Within HSE06@PBE, Hf3O8Zr (space group I-42m) is found to have a theoretical largest gap near EF of 6.408 eV and a theoretical occupied-unoccupied gap of 6.408 eV.
Within DFT (LDA), Mo2NbO11Ta (space group R3m) (remark: doubtful) is found to have a hole effective mass (harmonic mean over directions) of 2.103 m0.
Within revTPSS, a Se dopant on a C site (site 3 of 3) in CHf2N (space group C2) (1 of 9 replaced) is found to have a DOS near EF (about ±0.4 eV) of 0.228 states/eV per atom.
An Al dopant on a Ge site in Ge2LaPd2 (space group Fmmm) (+1.6% biaxial strain in the (110) plane (indexed on the ordered cell), 10% Al doping) was studied in DFT-PBE, where its unit-cell parameter a equals 6.131 Å, its lattice parameter b equals 6.339 Å, its cell parameter along the c axis equals 10.36 Å, its mean dopant–neighbour distance over the 5 closest atoms equals 2.537 Å and its relative change in volume per atom equals 0.122 %.
GeS2 (space group P42/nmc) was studied in r2SCAN+D3(BJ), where its mean atomic volume equals 22.1 Å3/atom. Measurements on GeS2 (I-42d) find a volume of 22.88 Å³/atom (diffraction).
Within HSE06@PBE, the (001) surface of F2HNa3 (space group C2/m) (t_film = 6.3 Å) is found to have a theoretical minimum direct band gap of 5.273 eV.
alpha-CsI3Pb (space group Pm-3m) was studied in DFT-PBEsol, where its unit-cell parameter a equals 6.262 Å, its ρ_calc equals 4.875 g/cm^3, its average distance from each atom to its closest neighbor equals 3.390 Å and its mean interatomic distance between lead and its 6 nearest neighbouring atoms equals 3.131 Å. As measured, CsI3Pb (Pm-3m) has a = 6.289 Å (cubic perovskite).
Within PBE+D3(BJ), Mo2SeTe7W2 (space group Pm) is found to have a DOS near EF (about ±0.4 eV) of 0.321 states/eV per atom.
BiS3Sb3Te3 (space group Cm) was studied in revPBE+D3(BJ), where its theoretical minimum direct band gap equals 0.417 eV.
Within PBE+rVV10L, the (0001) surface of CrSi2-type Ge2Nb (t_film = 11.4 Å) is found to have a DOS near EF (about ±0.2 eV) of 0.777 states/eV per atom.
Within HSE06@PBE, the (110) surface of zinc-blende InP (space group F-43m) (8.4 Å film) is found to have an ionization energy of 5.62 eV. Experiment gives the (110) surface of InP (F-43m) an ionisation energy of 5.77 eV (single crystal, (110) face, 1x1 surface).
The (11-20) surface of BeMgO2 (space group P3m1) (t_film = 4.5 Å) was studied in DFT (LDA), where its ionization energy equals 5.81 eV.
Within MS2, the (100) surface of Al4GaP5 (space group I-4) (t_film = 13.0 Å) is found to have an ionization energy of 5.74 eV.
Within DFT-PBEsol, a neutral H interstitial in Sc2AlN3 (space group P2/m) (24-atom cell, from the pure elements) (remark: doubtful: it includes the strain energy of another functional's geometry) is found to have an E_f of 0.87 eV.
Within HSE06+D3(BJ), AlN (space group Fm-3m) is found to have a theoretical band-gap energy of 6.02 eV. When AlN (P63mc) is measured, the band gap is 6.02 eV.
As2BaCoMn (space group I-4m2) was studied in DFT-PBE (remark: doubtful), where its enthalpy of formation equals -0.60 eV/atom.
A two-dimensional structure of GeSe2SnTe2 was studied in DFT-PBE (remark: doubtful: it includes the strain energy of another functional's geometry), where its mixing energy relative to isostructural SnGeSe4 and SnGeTe4 sheets equals 30.70 meV per atom.
The (010) surface of C4Hf2MoTi (space group C2/m) (t_film = 4.7 Å) was studied in DFT-r2SCAN, where its DOS near EF (about ±0.2 eV) equals 0.467 states/eV per atom.
Dy2TaNbO8 (space group P2) was studied in MACE-MPA-0 (machine-learned potential), where its vt (polycrystal) equals 2.840 km s⁻¹ and its Debye characteristic temperature from elastic data equals 406.3 K.
The (100) surface of Mg2Zn3Te5 (space group Imm2) (6.6 Å film) was studied in DFT-PBEsol, where its ionization energy equals 5.38 eV.
MgOS4Zn4 (space group Imm2) was studied in DFT-r2SCAN, where its electron band mass equals 0.23 m0.
A neutral vacancy on the N sublattice (next to 5 Nb and 1 Zr) in N6Nb3Ta2Zr (space group Cm) (simulation box of 36 atoms) was studied in AM05, where its DOS near EF (about ±0.4 eV) equals 0.303 states/eV per atom.
Within DFT-PBEsol, a Se dopant on a S site in cubic SZn (1 of 16 replaced) is found to have a ΔE_sub of 0.38 eV.
Within DFT-PBE, the (001) surface of MoSi6Ta2 (space group C222) (t_film = 6.5 Å) is found to have a theoretical band-gap energy of 0.00 eV.
The (110) surface of MoNiSi (space group F-43m) (9.9 Å film) was studied in DFT-r2SCAN (remark: doubtful: it includes the strain energy of another functional's geometry), where its E_surf equals 2.02 J/m².
A neutral vacancy on the Mo sublattice (next to 6 S) in Mo2S3Se (space group P-3m1) (simulation box of 36 atoms) was studied in PBE+D3(BJ) (remark: doubtful: the moment doesn't fit the electron count, so bands are partly filled on this k-mesh), where its net spin magnetic moment per cell equals 0.871 Bohr magnetons and its max. atomic spin moment ms equals 0.098 Bohr magnetons.
GeN8SiSn4 (space group Pm) was studied in PET-OMAD-S (machine-learned potential), where its maximum zone-centre vibrational frequency of the computational cell equals 900.6 cm^-1 and its alloy formation enthalpy from the Pm parent compounds GeSi5N8 and GeSn5N8 equals 36.63 meV per atom.
The (110) surface of cubic K2SiF6 (space group Fm-3m) (5.7 Å film) was studied in HSE06@PBE, where its ionization energy equals 10.06 eV.
Bi substituting for Sn in Pb2SnSe3 (space group P-3m1) (1 in 4) was studied in DFT-PBEsol, where its theoretical occupied-unoccupied gap equals 0.000 eV.
The (010) surface of GeSc (space group Cmcm) (t_film = 5.1 Å) was studied in DFT-PBE, where its WF equals 2.95 eV.
Within vdW-DF, a neutral vacancy on the W sublattice in a sheet of Se4TaW (simulation box of 36 atoms) is found to have a DOS near EF (about ±0.4 eV) of 0.493 states/eV per atom.
A F dopant on an O site (next to 3 Mg and 1 Zn) in MgO2Zn (space group P3m1) (1 of 18 replaced) was studied in DFT-PBE, where its unit-cell parameter a equals 3.318 Å, its cell parameter along the c axis equals 5.234 Å, its mean dopant–neighbour distance over the 4 closest atoms equals 2.187 Å and its relative change in volume per atom equals 1.788 %.